According to GGA-PBEsol, Cs3Ag3Sb2 (space group R-3m, no. 166) has a hole mass (harmonic mean over directions) of 0.669 m_e, a shear modulus (Hill average) of 6.94 GPa, a Young's modulus (Hill average) of 18.46 GPa, an elastic constant C11 of 27.70 GPa and an elastic constant C12 of 11.48 GPa.
According to LDA, KAgC2 (space group P4/mmm, no. 123) has a theoretical band gap of 2.02 eV.
At the r²SCAN level, K2InGaS4 (space group I-4, no. 82) shows a hole mass (harmonic mean over directions) of 0.820 m_e.
According to rVV10, orthorhombic copper monotelluride (+4.5% biaxial strain parallel to (001)) (remark: without LO-TO splitting) has a highest zone-center phonon frequency of 166 cm-1.
According to r²SCAN, PdAl2 (space group Fm-3m, no. 225) (remark: without LO-TO splitting) has a highest zone-center phonon frequency of 282 cm-1.
At the r²SCAN+rVV10 level, SrCaAuSb (space group F-43m, no. 216) (uniaxial strain ε = -0.75% along [100]) shows a volume of 28.0 Å³/atom.
At the HSE level, W3S8O (space group Cmmm) (at 2 GPa) (remark: without LO-TO splitting) shows a highest zone-center phonon frequency of 532 cm-1.
According to HSE, Sr4AsSbBr2 (space group P2/m, no. 10) has a formation energy of -1.69 eV/atom.
According to HSE, Ba2NF (space group R-3m, no. 166) (+2.4% biaxial strain parallel to (0001)) has a theoretical band gap of 1.82 eV.
According to HISS, CoAuSn4 (space group P4/mmm, no. 123) has a theoretical band gap of 0.00 eV.
According to r²SCAN+D3(BJ), BiSb3Se6 (space group Pm) has a bulk modulus of 30 GPa.
At the r²SCAN level, Ti2RuAgAl2 (space group P-6m2, no. 187) shows a formation energy of -0.39 eV/atom.
When WSe2 (P63/mmc) is measured, the thermal conductivity is 2.2 W/(m K) (along c, 295 K, time-domain thermoreflectance) and the thermal conductivity is 2.45 W/(m K) (along c, 295 K, time-domain thermoreflectance). When WSe2 (phase not stated) is measured, the thermal conductivity is 40 W/(m K) (in the basal plane, 298 K, two-dimensional sample). According to PET-OMat-S+D3(BJ) (machine-learned potential), WSe2 (tungsten diselenide) (space group P63mc, no. 186) has a mean lattice thermal conductivity at 300 K of 31.30 W/(m K), a lattice thermal conductivity across the c axis at 300 K of 46.37 W/(m K), a lattice thermal conductivity along the c axis at 300 K of 1.177 W/(m K) and a mean lattice thermal conductivity at 300 K with a single isotope of each element of 33.88 W/(m K).
According to MACE-MPA-0 (machine-learned potential), Sc6CoNi3Zn2 (space group I4mm) has a lowest optical phonon at the zone centre (negative if imaginary) of 69.14 cm⁻¹.
At the HISS level, Ba2Hg3Ga (space group Pmm2) shows a lowest optical phonon at the zone centre (negative if imaginary) of 46.44 cm⁻¹.
According to SevenNet-l3i5 (machine-learned potential), MoPt2Au (space group P4/mmm, no. 123) (remark: without LO-TO splitting) has a highest zone-center phonon frequency of 268 cm-1.
According to HSE, Mg2Cd2Hg2TeS5 (space group C2, no. 5) (uniaxial strain ε = +3% along [010]) has a longest distance from Cd to its first shell of neighbours of 2.581 Å and a mean transverse strain of -1.188 %.
According to SevenNet-l3i5 (machine-learned potential), ScTaO4 (scandium tantalate) (space group C2/m, no. 12) has a shear modulus (Hill average) of 51.44 GPa, a Young's modulus (Hill average) of 139.6 GPa, a Poisson's ratio (Hill average) of 0.357, a longitudinal speed of sound in a polycrystal of 6.360 km/s, a transverse speed of sound in a polycrystal of 2.999 km/s and an elastic Debye temperature of 416.7 K.
According to GGA-PBEsol, TaNb2C3 (space group P4/nmm, no. 129) has a formation energy of -0.65 eV/atom.
According to r²SCAN, MgY2SnO6 (space group R-3, no. 148) has a volume of 12.4 Å³/atom.
According to PBEsol+D3(BJ)-ATM, Cs4TeSe (space group P4/mmm, no. 123) has a static dielectric constant of 6.2.
According to TASK, Ga3AlSb2As2 (space group Pm, no. 6) has a mean electron effective mass of 0.09 m_e.
According to LDA, Zn4As2IBr (space group I-4, no. 82) has a volume of 24.6 Å³/atom.
At the LDA (VWN) level, Y2In3Al3 (space group Pmmm, no. 47) shows a density of states within about 0.2 eV of the Fermi level of 0.445 states/eV per atom.